DFT results

At the r²SCAN level, Nb1 O7 Tb3 in Cmcm, #63 shows a volume of 13.2 Å³/atom.

According to r²SCAN, AcPdGe2 in Immm has a volume of 22.3 Å³/atom.

According to r²SCAN, B4 Os3 Ru1 in P-6m2, #187 has a volume of 10.2 Å³/atom.

According to r2SCAN+rVV10, La1 Sn2 in Imma, #74 (non-spin-polarized) has a volume of 29.2 Å³/atom.

According to GGA-PBEsol, N1 Ni1 Tb2 in P6_3/mmc, #194 has a volume of 17.3 Å³/atom.

At the r²SCAN level, Cu1 Nb3 P1 S4 in Pmm2, #25 shows a volume of 17.8 Å³/atom.

Experimentally, Ca2Sb2O7 (Fd-3m) has a volume of 12.27 Å³/atom (diffraction). According to r²SCAN, pyrochlore Ca2Sb2O7 has a volume of 12.6 Å³/atom.

In the lab, MgAl2O4 (Fd-3m) shows a volume of 9.87 Å³/atom (diffraction). According to r2SCAN+rVV10, MgAl2O4 spinel has a volume of 9.4 Å³/atom.

At the GGA-PBE level, Ir2GaB2 in I4/mmm shows a volume of 11.7 Å³/atom.

At the r2SCAN+rVV10 level, Cs2PtH4 in P42/mnm shows a volume of 23.1 Å³/atom.

According to r2SCAN+rVV10, Bi1 Sb1 Te3 in R3m, #160 has a volume of 34.0 Å³/atom.

Experimentally, B1 Re3 (Cmcm) has a volume of 12.21 Å³/atom (diffraction). According to GGA-PBEsol, B1 Re3 in C2/m, #12 has a volume of 12.2 Å³/atom.

Experimentally, CaZrO3 (Pnma) has a volume of 12.87 Å³/atom (diffraction). At the r²SCAN level, orthorhombic CaZrO3 shows a volume of 12.9 Å³/atom.

According to r2SCAN+rVV10, ThCr2Si2-type BaNi2As2 has a volume of 19.8 Å³/atom.

According to r2SCAN+rVV10, Cs3MgICl4 in I4/mcm has a volume of 37.3 Å³/atom.

In the lab, Rb2ZrF6 (P-3m1) shows a volume of 17.60 Å³/atom (diffraction). According to r²SCAN, Rb2ZrF6 in P-3m1 has a volume of 17.2 Å³/atom.

According to r2SCAN+rVV10, Cl6 Li1 Lu1 Rb2 in I4/m, #87 has a volume of 26.3 Å³/atom.

At the r²SCAN level, Cu2 Te1 in P-3m1, #164 shows a volume of 17.8 Å³/atom.

At the r2SCAN+rVV10 level, Al1 Cs1 Pb2 Te4 in I-42m, #121 shows a volume of 35.2 Å³/atom.

At the r²SCAN level, WRe2AlSi in I4mm shows a volume of 14.2 Å³/atom.

At the r2SCAN+rVV10 level, Rh(AsF6)F2 in P-1 shows a volume of 13.1 Å³/atom.

In experiments on Ba2 Ga1 Te5 Y1 (Cmc21), the volume is 34.73 Å³/atom (153 K, diffraction). According to r2SCAN+rVV10, Ba2 Ga1 Te5 Y1 in Cmc2_1, #36 has a volume of 35.5 Å³/atom.

According to r²SCAN, Nb1 P1 in I4_1md, #109 has a volume of 16.0 Å³/atom.

At the r²SCAN level, BaLaPt2Si2 in P21 shows a volume of 23.5 Å³/atom.